First-principles data

| Compound | Symmetry | Case | Theory | Result | expt. |
|---|---|---|---|---|---|
| tetragonal AlCu2GaTe4 | No. 82 | temperature: 900, bands: hse06, carriers: electrons, doping: 19 | AMSET without the carriers' screening of phonons (r2SCAN's bands fitted to HSE06's, with spin-orbit coupling) | share of polar phonons in the pure crystal's scattering of electrons at 900 K 78 %; rate at which polar phonons scatter electrons in the pure crystal at 900 K 59.7 per ps; conductivity with 10¹⁹ electrons per cm³ at 900 K by AMSET 68 S/cm; Seebeck coefficient with 10¹⁹ electrons per cm³ at 900 K by AMSET -370 μV/K | - |
| rhombohedral BeS4Zn3 | No. 160 | - | evGW0 | computed band gap 4.38 eV | - |
| triclinic Fe5O16P4 | No. 2 | - | r2SCAN+U, with PBEsol+U's ε∞ | static dielectric constant 9.1 | - |
| rhombohedral Ca4Se5Zn | No. 160 | (11-20) face | r2SCAN meta-GGA | surface energy 0.38 J/m² | - |
| hexagonal Co7Pd | No. 187 | - | phonons alone in PBEsol, with the spins held in order, at 300 K | phonon-limited mean free path of electrons at 300 K 57.3 nm; phonon-limited resistivity at 300 K 2.95 μΩ cm | - |
| monoclinic IrSb2 | No. 14 | temperature: 600 | HSE06 hybrid DFT | lattice thermal conductivity in its best direction at 600 K by the Boltzmann equation in HSE06 11.37 W/(m K); mean lattice thermal conductivity with one isotope of each element at 600 K by the Boltzmann equation in HSE06 10.56 W/(m K); share of the heat-carrying phonons' scattering that is by four-phonon collisions at 600 K by the Boltzmann equation in HSE06 5.8 %; free path beyond which half of the heat is carried at 600 K by the Boltzmann equation in HSE06 56.7 nm; lattice thermal conductivity along a at 600 K by the Boltzmann equation in HSE06 10.20 W/(m K); lattice thermal conductivity along b at 600 K by the Boltzmann equation in HSE06 10.97 W/(m K) | - |
| cubic lithium hydride | No. 225 | - | Boltzmann equation in r2SCAN | share of the lattice thermal conductivity that is tunnelling between modes at 300 K by the Boltzmann equation in r2SCAN 1.03 %; ratio of the best direction's lattice thermal conductivity to the worst's at 300 K by the Boltzmann equation in r2SCAN 1.00; lattice thermal conductivity in its worst direction at 300 K by the Boltzmann equation in r2SCAN 22.56 W/(m K); mean width of the phonons, as a share of their frequency, at 300 K by the Boltzmann equation in r2SCAN 2.65 %; mean lattice thermal conductivity in r2SCAN at 300 K 22.6 W/(m K) | thermal conductivity 15 W/(m K) (300 K) |
| monoclinic gallium sesquioxide | - | - | r2SCANh | electronic permittivity 3.61; lowest optical vibration at Γ 113 cm⁻¹; highest vibration at Γ, with the longitudinal shift 807 cm⁻¹ | electronic permittivity 3.6 (β) |